Y3PdAg2 (space group P4/mmm)
functional: DFT (PBEsol)
optical reflectance for 589 nm light: 49.00 %
refractive index n (λ = 589 nm): 1.557
k (589 nm): 2.382
refractive index n (λ = 193 nm): 1.312
k (193 nm): 2.109

Mg2ZnBN3 (space group P63/mmc)
functional: PET-OMat-S (machine-learned potential)
volume: 12.4 Å³/atom

ScPd2Sb (space group P6_3/mmc, No. 194)
functional: DFT (PBEsol)
electronic DOS in a window of about ±0.4 eV centered on the Fermi energy: 0.555 states/eV per atom
total energy with respect to the Fm-3m structure: 20.81 meV atom⁻¹

Cr4AgZnTe8 (space group F-43m, No. 216)
functional: PET-OMat-S (machine-learned potential)
bulk modulus K: 51 GPa

GeBr4 (space group I-42m), at 1.5 GPa
functional: rVV10
volume: 29.9 Å³/atom
experimental value: GeBr4 (P21/c) at ambient pressure: volume = 34.68 Å³/atom (93 K, diffraction)

HfZrPtS3Se3 (space group Cm, No. 8)
functional: DFT (r2SCAN)
remark: doubtful: it includes the strain energy of another functional's geometry
formation energy from the elements: -1.23 eV atom⁻¹

C6Br3F3 (space group C2/c)
functional: rev-vdW-DF2
electron effective mass m*: 0.68 m0

WPd6Ga (space group P4/mmm, No. 123), (100)-plane biaxial strain: +2%
functional: MACE-MPA-0 (machine-learned potential)
energy relative to the unstrained structure: 8.395 meV atom⁻¹
average in-plane stress (σ_xx + σ_yy)/2 (tensile > 0): 4.199 GPa

MgCdZn2Te4 (space group Amm2, No. 38)
functional: hybrid DFT (HSE06)
computed lowest direct bandgap: 2.042 eV
directionally averaged hole effective mass (harmonic mean): 0.271 m0

C16H16N2S4 (space group P-1, No. 2)
functional: DFT (r2SCAN)
remark: doubtful: it includes the strain energy of another functional's geometry
formation energy from the elements: -0.03 eV atom⁻¹

PbFCl-type lanthanum fluorosulfide
functional: DFT (PBEsol)
directionally averaged hole effective mass (harmonic mean): 1.131 m0

V5Ru4Co (space group P4/mmm, No. 123), (001)-plane biaxial strain: -2.25%
functional: DFT (r2SCAN)
net magnetization: 0.52 Bohr magnetons per atom

ScZrFeGe2 (space group C2/m, No. 12)
functional: DFT (r2SCAN)
formation energy from the elements: -0.63 eV atom⁻¹

ScAs (scandium arsenide) (space group Pm-3m, No. 221), lattice parameters set to ScSb values
functional: DFT (PBEsol)
remark: doubtful
mean Fermi speed: 2.798 10⁵ m/s

Ta4VPd (space group Amm2, No. 38), +3% uniaxial deformation along [100]
functional: DFT (PBEsol)
electronic DOS in a window of about ±0.2 eV centered on the Fermi energy: 0.960 states/eV per atom
energy relative to the unstrained structure: 6.521 meV atom⁻¹
σ (uniaxial, tension positive): 4.215 GPa

K2MgCl2I2 (space group I4/mmm, No. 139), at 1.5 GPa
functional: MACE-MPA-0 (machine-learned potential)
bulk modulus K: 26 GPa

RuBi2AlO6 (space group R-3, No. 148)
functional: DFT (PBEsol)
volume: 11.5 Å³/atom

Cs2USe4 (space group I4/mmm, No. 139)
functional: DFT (PBEsol)
remark: without LO-TO splitting
highest-frequency Γ mode without LO–TO splitting: 237 cm⁻¹

KAg2PSe4 (space group I222)
functional: DFT (r2SCAN)
directionally averaged hole effective mass (harmonic mean): 0.371 m0

CoN (cobalt mononitride) (space group F-43m, No. 216)
functional: rMS-RPBEl
volume: 9.5 Å³/atom

W2Pt3 (space group I4/mmm, No. 139)
functional: PET-OMAD-S (machine-learned potential)
Hill shear modulus: 120.8 GPa
E_VRH: 317.7 GPa
C11: 496.3 GPa
C12: 140.4 GPa
C13: 216.8 GPa
C33: 430.8 GPa

Hf6Co4Cu5Au (space group Amm2), -1.6% uniaxial strain along [001]
functional: DFT (PBEsol)
electronic DOS in a window of about ±0.4 eV centered on the Fermi energy: 0.744 states/eV per atom
energy relative to the unstrained structure: 1.714 meV atom⁻¹
σ (uniaxial, tension positive): -2.270 GPa

cubic Heusler Mn3Ga, at 6 GPa
functional: DFT-LDA
electronic DOS in a window of about ±0.2 eV centered on the Fermi energy: 1.205 states/eV per atom
mean Fermi speed: 1.682 10⁵ m/s
spin polarisation of the electronic states near the Fermi level: 76.02 %
maximum spin magnetic moment on a single atom: 1.798 Bohr magnetons
experimental value: Mn3Ga (I4/mmm) at ambient pressure: ordered moment = 3 μB (powder, for Mn, neutron diffraction)

Rh2ZnAuBi8 (space group I4/mmm, No. 139)
functional: PET-OMat-S (machine-learned potential)
minimum optical phonon frequency ω_min at the Γ point (imaginary modes negative): 31.02 cm⁻¹